Calculated properties

SnGe6C (#6)
functional: PBE
mean atomic volume: 22.2 Å^3/atom

Sr3CoMnO6 (R-3c)
functional: PBE+U
mean atomic volume: 13.2 Å^3/atom

CdGa2GeN4 (I-4)
functional: SevenNet-l3i5 (machine-learned potential)
mean atomic volume: 12.6 Å^3/atom

Nb2GeSn (P-6m2)
functional: PET-MAD-S 1.6 (machine-learned potential)
mean atomic volume: 26.0 Å^3/atom

In2AlN3 (#156), -1% biaxial strain parallel to (0001)
functional: PBEsol+D3
mean atomic volume: 13.6 Å^3/atom

PdAs2O6 (#162)
functional: PET-OMat-S (machine-learned potential)
mean atomic volume: 11.1 Å^3/atom

Ga4PAs2Sb (Pm)
functional: GFN1-xTB (tight binding)
mean atomic volume: 24.8 Å^3/atom

CsCl-type LiAg (Pm-3m)
functional: PW91
mean atomic volume: 15.9 Å^3/atom
measured: volume = 15.90 Å³/atom (diffraction)